* YTaN2 [Pnma]: r2SCAN bulk modulus K 231 GPa
* AgCrSe2 [R3m]: r2SCAN bulk modulus K 71 GPa [expt.: bulk modulus 57.8 GPa (roughly, at room temperature, from ultrasonic speeds of sound)]
* Ti5Pd4P4 [I4/m]: r2SCAN bulk modulus K 176 GPa
* wurtzite HgS: PBEsol bulk modulus K 60 GPa [expt.: HgS (phase not stated): bulk modulus 68.6 GPa]